Computed values

In the lab, Mg4Ta2O9 (P-3c1) shows a = 5.161, c = 14.043 Å. According to vdW-DF3-opt2, corundum-type Mg4Ta2O9 has an a-axis lattice constant of 5.173 angstrom and a cell length c of 14.064 angstrom. In experiments on CaMgSi (Pnma), a = 7.476, b = 4.426, c = 8.301 Å (powder XRD, on the paper's own axes). According to revTPSS, CaMgSi (space group Pnma) has an a-axis lattice constant of 7.434 angstrom, a b lattice parameter of 4.422 angstrom and a cell length c of 8.280 angstrom. Measurements on HfZn2 (Fd-3m) find a = 7.32 Å (experimental value quoted from Drašner and Blažina). According to AM05, C15 HfZn2 has an a-axis lattice constant of 7.226 angstrom. Experimentally, HoIr2 (Fd-3m) has a = 7.503 Å (diffraction). At the rev-vdW-DF2 level, C15 HoIr2 shows an a-axis lattice constant of 7.515 angstrom. When GdPdBi (F-43m) is measured, a = 6.68 Å (single crystal, XRD on crystal facets). According to B3LYP, GdPdBi (space group F-43m) has an a-axis lattice constant of 6.829 angstrom. When ZnCr2Se4 (Fd-3m) is measured, a = 10.443 Å (cubic). According to revTPSS, spinel ZnCr2Se4 has an a-axis lattice constant of 10.498 angstrom. As measured, LaRu4P12 (Im-3) has a = 8.056 Å (filled skutterudite, Sn flux grown). At the optB86b-vdW level, LaRu4P12 (space group Im-3) shows an a-axis lattice constant of 8.090 angstrom. As measured, LaSi (Pnma) has a = 8.38, b = 3.99, c = 6.02 Å (diffraction, on the paper's own axes). At the r²SCANh level, FeB-type LaSi (space group Pnma) shows an a-axis lattice constant of 8.450 angstrom, a b lattice parameter of 4.023 angstrom and a cell length c of 6.079 angstrom. Experiment gives LiI (Fm-3m) a = 6.01 Å (rock salt). According to SCAN, NaCl-type LiI has an a-axis lattice constant of 6.001 angstrom. Experimentally, SrO (Fm-3m) has a = 5.13 Å (NaCl type (B1)). According to optB88-vdW, rock salt SrO (space group Fm-3m) has an a-axis lattice constant of 5.165 angstrom. In experiments on CoTiO3 (R-3), a = 5.066, c = 13.918 Å (ilmenite type, 298 K, X-ray diffraction). At the DFT-LDA level, CoTiO3 (space group R-3) shows an a-axis lattice constant of 4.882 angstrom and a cell length c of 13.116 angstrom. When LuPd3 (Pm-3m) is measured, a = 4.029 Å (diffraction). According to r²SCAN0, L12 LuPd3 has an a-axis lattice constant of 4.041 angstrom.